Computed values

formula	symmetry	system	functional	remark	result	observed
NaSr2LiCl6	R3	-	vdW-DF2	-	calculated band gap Eg 5.01 eV	-
Ta2Nb7	#12	-	PBEsol	without LO-TO splitting	maximum zone-center phonon frequency (no LO-TO splitting) 203 1/cm	-
Rh4Sn3Pb5	#215	uniaxial strain ε = -1.2% along [110]	r2SCAN+rVV10+SOC	-	volume per atom 22.7 Å3/atom	-
HfSiO4	I41/amd	at 15 GPa	r2SCAN	-	wavenumber of the lowest-lying optical phonon at the Brillouin zone centre (negative if imaginary) 84.88 1/cm; lattice thermal conductivity (κxx + κyy + κzz)/3 at 300 K 25.84 W/m-K; lattice thermal conductivity κ⊥ (normal to c) at 300 K 26.17 W/m-K; κph ∥ c at 300 K 25.20 W/m-K; direction-averaged lattice contribution to the thermal conductivity at 300 K with every element isotopically pure 26.03 W/m-K	HfSiO4 (I41/amd) at ambient pressure: thermal conductivity = 13.3 W/(m K) (polycrystal, 97.6% dense, 303 K, laser flash and hot disk), thermal conductivity = 11 W/(m K) (polycrystal, 295 K)